formula & symmetry & system & expt. & theory & remark & ω$_{max}$(Γ) [cm^-1] \\
\hline
cubic CoNiBe$_2$ & Fm$\bar{3}$m & - & - & PBEsol & without LO-TO splitting & 528 \\
tetragonal HfBaSb$_2$ & I4/mmm & - & - & PET-OMat-S (machine-learned potential) & without LO-TO splitting & 157 \\
hexagonal MoWSe$_4$ & P$\bar{6}$m2 & biaxially strained by +3% in the (0001) plane & - & PBE+D3(BJ) & without LO-TO splitting & 340 \\
tetragonal AgTi$_2$ & I4/mmm & -1.5% strain applied along the [110] axis & - & EAM (force field) & without LO-TO splitting & 242 \\
tetragonal HfBa$_2$O$_4$ & I4/mmm & under 12 GPa & - & MACE-MPA-0 (machine-learned potential) & without LO-TO splitting & 609 \\
YInGa2O6 & P-3m1 & - & - & PBEsol & without LO-TO splitting & 677 \\
cubic CaSO$_4$ & F$\bar{4}$3m & -0.5% strain applied along the [001] axis & unstrained CaSO4 (Cmcm): highest zone-centre phonon 1160 cm⁻¹ (Raman) & MACE-MPA-0+D3(BJ) (machine-learned potential) & without LO-TO splitting & 1063 \\
cubic Mg$_3$Lu & Pm$\bar{3}$m & - & - & SevenNet-0 (machine-learned potential) & without LO-TO splitting & 172 \\
rhombohedral MoS$_2$ & - & under 1 GPa & MoS2 (P63/mmc) at ambient pressure: highest zone-centre phonon 470 cm⁻¹ (300 K, infrared reflectivity) & LDA & without LO-TO splitting & 473 \\
alpha-As & - & +1.2% strain applied along the [1$\bar{1}$00] axis & unstrained As (A7, R-3m): highest zone-centre phonon 257 cm⁻¹ (A1g mode, approximate, Raman spectroscopy) & PBE+D3(BJ) & without LO-TO splitting & 236 \\
1T-TaSe$_2$ & - & biaxially strained by -0.75% in the (0001) plane & - & r2SCAN+rVV10 & without LO-TO splitting & 270 \\
CoCu & R-3m & - & - & EAM (force field) & without LO-TO splitting & 300 \\
cubic HfPbO$_3$ & Pm$\bar{3}$m & - & - & MACE-MPA-0 (machine-learned potential) & without LO-TO splitting & 529 \\
orthorhombic GeSi$_7$ & Amm2 & +1% strain applied along the [001] axis & - & CHGNet 0.3.0 (machine-learned potential) & without LO-TO splitting & 388 \\
ZrSiTe & P4/nmm & -3% uniaxial strain along [110] & - & LDA & without LO-TO splitting & 338 \\
cristobalite-type BPO$_4$ & - & - & - & PBEsol & without LO-TO splitting & 1099 \\